Computed values

Compound, Space group, Case, Functional, Remark, Computed min. direct gap [eV], observed
Al1 Ga1 In1 P3, "P3m1, no. 156", "biaxial ε∥ = -1%, (0001) plane", TASK, -, 2.292, -
B1 Ba2 Cl17 Zr6, "I4/m, no. 87", at 0.5 GPa, GGA-PBE, -, 1.169, -
24R-SiC, "R3m, no. 160", -, GFN1-xTB (tight binding), -, 2.834, "SiC (3C, F-43m): smallest direct gap 6.0 eV (298 K)"
Ge1 Sb1 Sc1 Se5 Sn1, "P3m1, no. 156", "biaxial ε∥ = +2%, (0001) plane", LDA, -, 0.632, -
S3 Sb2, "C2/m, no. 12", "-4.5% [100] uniaxial strain, lateral dimensions fixed", PBE0@PBE, -, 1.995, "unstrained S3 Sb2 (Pnma): smallest direct gap 1.72 eV (single crystal, optical absorption)"
Bi1 Ge2 Sb1 Te5, "R3m, no. 160", -, HSE06, -, 0.493, -
Hf2ZrSe6, P-31m, -, HSE06, -, 1.931, -
O8 Ti3 Zr1, "Cmmm, no. 65", -, HSE06, -, 3.522, -
Ge1 O8 Sn3, "P3, no. 143", -, GGA-PBE, -, 2.303, -
Ga1 In1 N2, "Cm, no. 8", uniaxial strain ε = -0.5% along [010], HSE06@PBE, -, 1.338, "In0.5Ga0.5N (alloy, wurtzite, P63mc): band gap 1.75 eV (film, 295 K, optical absorption)"
InGa3Al2N6, R3, +1.5% biaxial strain in the (0001) plane, HSE06@PBE, -, 3.002, -
NaLiP2Se4, Cm, -, HSE06@PBE, -, 0.455, -
Cd1 Mg1 O4 Zn2, "Cm, no. 8", -, HSE06@PBE, -, 2.331, -
Cu1 K5 Sb2, "R3̄m, no. 166", "biaxial ε∥ = +1.2%, (0001) plane", PBEsol0, -, 2.213, -
InGa2Al2P5, Imm2, -2.4% biaxial strain in the (010) plane, HSE06, -, 1.834, -
C1 Ca1 F1 K1 O3, "P6̄m2, no. 187", -, HSE06, -, 6.065, -
O3 Sr1 Zr1, "Pnma, no. 62", uniaxial strain ε = -1% along [010], r²SCAN, -, 4.302, -
Ge1 O8 Si2 Sn1, "Pm, no. 6", "biaxial ε∥ = -1%, (001) plane", HSE06@PBE, -, 4.339, -
In1 N2 Sc1, "P3m1, no. 156", -, HSEsol, -, 2.446, -
Ge3 Si13, "Pm, no. 6", "biaxial ε∥ = +0.75%, (001) plane", PBE0@PBE, -, 1.852, -
beta-GaS, "P6₃/mmc, no. 194", "biaxial ε∥ = +1.5%, (0001) plane", HSE06@PBE, -, 2.167, "unstrained GaS (P63/mmc): smallest direct gap 2.79 eV (powder, diffuse reflectance)"
Sc2GaAlN4, P3m1, -, GW (G₀W₀@PBEsol), -, 3.942, -
Ge5 N8 Si1, "Pm, no. 6", +1.5% [010]/[001] shear strain, HSE06@PBE, -, 4.031, -
WMoO6, Pmm2, +2% biaxial strain in the (010) plane, HSE06@PBE, -, 2.330, -
Bi2 Ge2 Te5, "Cm, no. 8", "biaxial ε∥ = -2.4%, (001) plane", mBJ, "doubtful: the k-points may have missed a band edge, or a crossing of bands", 0.356, -
TiSi2O6, C222, -, LDA, -, 4.121, -
h-BN-type MgO, -, -, GLLB-SC, -, 6.704, "MgO (Fm-3m): band gap 7.7 eV (direct, optical)"
As1 Ga4 P3, "P4̄m2, no. 115", -, LDA, -, 1.332, -
zinc-blende SiGe, F-43m, -, LDA, -, 1.379, -
CeOS, -, sheet, r²SCAN, doubtful: the gap is so narrow that the bands may be crossed or inverted, 0.094, -
Cd2 Hg1 Te3, "Imm2, no. 44", -, B3PW91, -, 0.922, -
HfZrSn4S12, -, "sheet, +2% uniaxial strain along a shortest lattice vector", PBE0@PBE, -, 2.763, -